First-principles data

At the PET-OMat-S (machine-learned potential) level, cubic SrCl2 shows a volume per atom of 29.1 A^3/atom. Measurements on SrCl2 (Fm-3m) find a volume of 28.30 Å³/atom (diffraction).
According to r²SCAN, rhombohedral C1 N1 Na1 O1 (R3m, No. 160) (pressurized to 7.5 GPa) has a volume per atom of 11.6 A^3/atom. Experiment gives C1 N1 Na1 O1 (R3m) at ambient pressure a volume of 13.93 Å³/atom (diffraction).
According to WC, tetragonal B2 C1 La1 Ni2 (I4/mmm, No. 139) has a volume per atom of 11.4 A^3/atom.
At the GGA-PBEsol level, hexagonal I3 La1 (P63/m, No. 176) shows a volume per atom of 38.0 A^3/atom.
At the GGA-PBE level, cubic B3 Ga1 P4 (P-43m, No. 215) shows a volume per atom of 14.0 A^3/atom.
At the GFN1-xTB (tight binding) level, B1 PbSe (pressurized to 2 GPa) shows a volume per atom of 25.5 A^3/atom. Measurements on PbSe (Fm-3m) at ambient pressure find a volume of 28.71 Å³/atom (diffraction).
According to GGA-PBE, tetragonal Al3 N2 P1 (I-4m2, No. 119) has a volume per atom of 13.4 A^3/atom.
At the GGA-PBEsol level, Zr2CB (P-3m1) shows a volume per atom of 13.5 A^3/atom.
At the PET-OMAD-S (machine-learned potential) level, tetragonal Hg1 K2 O2 (I4/mmm, No. 139) shows a volume per atom of 21.0 A^3/atom. Experimentally, it has a volume of 21.47 Å³/atom (diffraction).
At the DFT-LDA level, tetragonal Cu2 Hg1 Ni1 (P4/mmm, No. 123) shows a volume per atom of 12.7 A^3/atom.
At the DFT-LDA level, epsilon-FeSi (pressurized to 12 GPa) shows a volume per atom of 10.1 A^3/atom.
According to GGA-PBE, TiCl2 (Fm-3m) has a volume per atom of 20.4 A^3/atom.
According to GFN1-xTB (tight binding), tetragonal C1 Ge3 (P-4m2, No. 115) has a volume per atom of 18.3 A^3/atom.
At the GGA-PBE level, tetragonal Hf2 N3 V1 (I4/mmm, No. 139) (remark: doubtful) shows a volume per atom of 11.0 A^3/atom.
According to GGA-PBE, alpha-GaN (-2% (0001) biaxial strain) has a volume per atom of 11.8 A^3/atom. In experiments on unstrained GaN (P63mc), the volume is 11.52 Å³/atom (diffraction).
At the GGA-PBEsol level, 3C-SiC (F-43m) (+0.5% biaxial strain in the (001) plane) shows a volume per atom of 10.5 A^3/atom. In experiments on unstrained SiC (F-43m), the volume is 10.35 Å³/atom (diffraction).